Calculated properties

Calculations on Sn4Ge4Se7Te in Pm with rVV10 yield a lattice parameter a of 9.027 Å, a unit-cell parameter b of 4.151 Å and a c lattice constant of 11.83 Å.
Calculations on the (11-20) SnPbSeTe surface in R3m (4.4 Å film) with r²SCAN yield an electron affinity of 3.4 eV.
With PBE0@PBE, we obtain for the (100) Ga$_5$As$_4$Sb surface in Imm2 (4.1 Å film) an electron affinity of 3.1 eV.
With r²SCAN, we obtain for rock salt MgS in Fm-3m an atomic volume of 18 Å3/atom. As measured, MgS (Fm-3m) has a volume of 17.61 Å³/atom (diffraction).
Calculations on tin at the indium position (Sn$_{\mathrm{In}}$) in Ga$_3$InSe$_4$ in P3m1 (1 in 4) with PBE+D3(BJ) yield an energy of substitution of 1.1 eV.
Calculations on a neutral C vacancy (site 3 of 4) in Hf7ZrC8 in P4/mmm (32-atom cell, from the pure elements) with PET-OMAD-S (machine-learned potential) yield an E$_{form}$ of 1.6 eV.
With vdW-DF-C09, we obtain for ScY$_3$B$_8$ in P6/mmm a calculated E$_g$ of 0.0 eV.
Calculations on the (11-20) surface of Ge2SiC in R3m (3.5 Å film) with PET-OMAD-S (machine-learned potential) yield an E$_{surf}$ of 0.8 J/m2.